{"formula": "ordered HgSe0.5Te0.5", "sg": "P-4m2", "xc": "MACE-MPA-0 (machine-learned potential)", "softest optical mode frequency at q = 0 (negative if unstable) [1/cm]": 20.56}
{"formula": "Ga5AlPSb5", "sg": "Cm", "xc": "SevenNet-0 (machine-learned potential)", "softest optical mode frequency at q = 0 (negative if unstable) [1/cm]": 47.66}
{"formula": "Hf2Nb2CrN5", "sg": "I4/mmm", "case": "-2.4% (001) biaxial strain", "xc": "DFT (PBEsol)", "average volume per atom [Å^3/atom]": 10.2}
{"formula": "ordered MgGe0.5Si0.5N2", "sg": "Pc", "xc": "DFT (PBEsol)", "E_form [eV per atom]": -1.00}
{"formula": "HfTaN", "sg": "Pmn2_1", "case": "ordering with Pmn21 symmetry, 42% of pairs unlike", "xc": "MACE-MPA-0 (machine-learned potential)", "E_form [eV per atom]": -1.11}
{"formula": "ScSi2NbO8", "sg": "I-4m2", "case": "-1.2% (110) biaxial strain", "xc": "LAK", "average volume per atom [Å^3/atom]": 10.4}
{"formula": "Sr2TiSnO6", "sg": "Pmm2", "case": "under 7.5 GPa", "xc": "DFT (PBEsol)", "maximum distance from Sn to its first-shell neighbors [Å]": 2.024, "ΔV/V_0 [%]": -4.242}
{"formula": "Cd2HgF6", "sg": "P-3m1", "xc": "rSCAN", "direction-averaged hole mass m_h (harmonic mean) [mₑ]": 2.904}
{"formula": "Al2PI", "sg": "P-6m2", "case": "constrained to the Al2PBr lattice", "xc": "HSE06 hybrid DFT", "calculated band gap [eV]": 0.00}
{"formula": "Ca4Ni6WO16", "sg": "Fmm2", "xc": "PBE+U", "total magnetic moment per atom [μB/atom]": 0.00}
{"formula": "ScNbGe2", "sg": "Pmn21", "xc": "PET-OMat-S (machine-learned potential)", "remark": "without LO-TO splitting", "highest phonon wavenumber at q = 0 (without LO–TO splitting) [1/cm]": 271}
{"formula": "MoZrCN", "sg": "P4/mmm", "xc": "DFT (PBEsol)", "elastic-constant Debye temperature T_D [K]": 697.0}
{"formula": "Ba2SnTiO6", "sg": "Fm-3m", "case": "+1% biaxial strain in the (001) plane", "xc": "DFT (PBE)", "average volume per atom [Å^3/atom]": 14.0}
{"formula": "Ba8EuB6N12", "sg": "Pm-3m", "xc": "PBE+U", "unit cell dimension a [Å]": 7.999}
{"formula": "CoNi2Si6", "sg": "Immm", "case": "-1% biaxial strain in the (001) plane", "xc": "MACE-MPA-0 (machine-learned potential)", "E(ε) − E(0) [meV atom⁻¹]": 2.473, "⟨σ_∥⟩ (tension positive) [GPa]": -3.057}
{"formula": "MgMnAlO4", "sg": "Imma", "xc": "PBE+U", "average volume per atom [Å^3/atom]": 10.4}
{"formula": "InAlO3", "sg": "Imma", "xc": "DFT (PBEsol)", "remark": "doubtful", "isotropic shear modulus μ (Hill approximation) [GPa]": 106.2, "Hill-averaged Young's modulus [GPa]": 270.0}
{"formula": "Ni3Ag3Bi2", "sg": "Pm", "xc": "PET-OMat-S (machine-learned potential)", "average volume per atom [Å^3/atom]": 18.1}
{"formula": "Te-I", "xc": "GW (G0W0 from LDA)", "calculated band gap [eV]": 0.43, "expt.": "band gap = 0.33 eV (hexagonal)"}
{"formula": "Ga2NP", "sg": "R3m", "case": "-2.4% [0001] uniaxial strain", "xc": "DFT (PBE)", "DOS near E_F (about ±0.2 eV) [states/eV per atom]": 0.058}
{"formula": "AgIn3", "sg": "Cmmm", "xc": "SevenNet-l3i5 (machine-learned potential)", "remark": "doubtful: it relaxed to a cell whose proportions differ from the given one's by over 8%", "E_form [eV per atom]": 0.05}
{"formula": "Mo2Ni3P", "sg": "P63/mmc", "case": "-1.5% biaxial strain in the (10-10) plane", "xc": "DFT-LDA", "DOS near E_F (about ±0.4 eV) [states/eV per atom]": 0.825}
{"formula": "NaYGe2O6", "sg": "P4/mmm", "case": "under 4 GPa", "xc": "HSE06@PBE", "calculated band gap [eV]": 3.08}
{"formula": "CoCrCl6", "case": "sheet, on the lattice of TiCrCl6", "xc": "DFT (PBE)", "ionization potential (IP) [eV]": 6.37}
{"formula": "WZrSeTe3", "sg": "P3m1", "case": "-0.75% [1-100] uniaxial strain", "xc": "WC", "DOS near E_F (about ±0.2 eV) [states/eV per atom]": 0.344}
{"formula": "In2GaAl3P6", "sg": "Cm", "case": "-2% [010] uniaxial strain", "xc": "HSE06@PBE", "calculated direct band gap [eV]": 2.197}
{"formula": "GaAlO3", "sg": "Cm", "case": "-1.5% (001) biaxial strain", "xc": "DFT (PBEsol)", "maximum distance from Ga to its first-shell neighbors [Å]": 2.058, "relative change in the (001) interplanar spacing [%]": 0.967}
{"formula": "face-centered cubic Pt", "xc": "r2SCAN meta-GGA", "average volume per atom [Å^3/atom]": 15.3, "expt.": "volume = 15.09 Å³/atom (diffraction)"}
{"formula": "Ta4NbVC2N4", "sg": "P3m1", "xc": "DFT (PBE)", "calculated band gap [eV]": 0.00}
{"formula": "InSr2VO6", "sg": "P4/mmm", "xc": "DFT (PBE)", "calculated band gap [eV]": 0.00}
{"formula": "TaZn3", "sg": "Pm-3m", "xc": "DFT-LDA", "average volume per atom [Å^3/atom]": 13.8}
{"formula": "Fe9NiPtPd", "sg": "Pm", "xc": "DFT (PBEsol)", "mean bond length between the Ni site and its 8 nearest neighbours [Å]": 2.458}